First-principles data

Crystal  Symmetry  System  Method  Remark  Result  lab value
Ca2H2ClBr  #99  -  PBE+D3(BJ)  -  static dielectric constant ε0 9.4  -
Hf3Al3C5  #194  -  PBE  doubtful: it includes the strain energy of another functional's geometry  ΔHf -0.65 eV atom⁻¹  -
NaSn3  #221  -  PBEsol  -  atomic volume 25.6 Å³/atom  -
Au2In3Sb  R3m  -  PBEsol  -  atomic volume 23.9 Å³/atom  -
NaICl2  #166  -  HSE06@PBE  -  calculated Eg (direct) 3.368 eV  -
SnSi3O8  P2/m  -0.75% uniaxial strain along [001]  PBEsol  -  frequency of the lowest Γ-point optical mode (negative values denote imaginary frequencies) 169.1 cm^-1; ε∞ (isotropic average) 3.771; zero-frequency electronic refractive index (directional average) 1.942  -
GeSiO3  -  nanosheet  PBE  -  CBM depth below vacuum 1.53 eV  -
RbBiF4  #166  -  LDA  -  C13 40.71 GPa; C33 78.35 GPa; C44 21.96 GPa; Poisson's ratio (Voigt–Reuss–Hill average) 0.328; polycrystalline P-wave velocity 3.981 km/s; transverse wave speed cT in a polycrystalline solid 2.015 km/s  -
ordered Hf1.5Zr0.5CN  #139  -  r2SCAN  -  atomic volume 12.1 Å³/atom  -
HfZrTiSiO8  #3  (100) plane strained biaxially by +2%, remaining dimensions unchanged  LDA  doubtful  hole effective mass mh* harmonically averaged over directions 3.285 m0  -
wurtzite cadmium telluride  #186  +1.5% axial strain in the [1-100] direction  PET-OMat-S+D3(BJ) (machine-learned potential)  without LO-TO splitting  highest Γ-point phonon frequency 147 cm^-1  unstrained CdTe (F-43m): highest zone-centre phonon 141 cm⁻¹ (Raman scattering)
YGaN2  #123  -  r2SCAN  doubtful  N(E) within ~0.2 eV of EF 0.092 states/eV per atom  -